Within DFT (LDA), a slab cut parallel to the (110) plane of CoSi2 (cobalt disilicide) (thickness ≈ 8 Å, Cu substituted for the outermost Si) is found to have a theoretical band gap of 0.0 eV.

tetragonal Pb2SnSe3 [I4/mmm] was studied in DFT-r2SCAN, where its theoretical band gap equals 0.2 eV. When Pb2SnSe3 (alloy, Fm-3m) is measured, the band gap is 0.1 eV (film, doped, 2 K, infrared Landau-level magneto-spectroscopy).

Within DFT (LDA), a (10-10) film of MgCd2Zn3O6 (about 10 Å thick ({11-20} on the underlying hexagonal axes)) is found to have a theoretical band gap of 1.1 eV.

An isolated sheet of Ge3Bi3SbAs2Se12 was studied in DFT-HSE06, where its theoretical band gap equals 0.4 eV.

Within DFT-PBE, orthorhombic ZrPtSiGe [Pmn2_1] is found to have a theoretical band gap of 0.0 eV.

Within PBE0@PBE, rhombohedral Y4AlGaN6 [R3] is found to have a theoretical band gap of 3.8 eV.

Within DFT-HSE06, a slab cut parallel to the (110) plane of CaTe (calcium monotelluride) (thickness ≈ 9 Å, Cd substituted for the outermost Ca) is found to have a theoretical band gap of 0.8 eV.

rutile (titanium(IV) oxide) was studied in PW91, where its theoretical band gap equals 1.9 eV. Measurements on it find a band gap of 3.0 eV (rutile).

A sheet of BiSbTe3 [R3m] (3 layers) was studied in HSE06@PBE, where its theoretical band gap equals 0.5 eV.

rhombohedral AlGa3AsP3 [R3m] was studied in DFT-PBEsol, where its theoretical band gap equals 1.2 eV.

Within HSE06@PBE, a (11-20)-oriented surface of rhombohedral ZnSiN2 (zinc silicon nitride) [R3m] (4.6 Å thick layer) is found to have a theoretical band gap of 2.3 eV.

Within DFT-r2SCAN, a (010)-oriented surface of monoclinic InAl2AsBi2 [Cm] (6.7 Å thick layer) is found to have a theoretical band gap of 0.2 eV.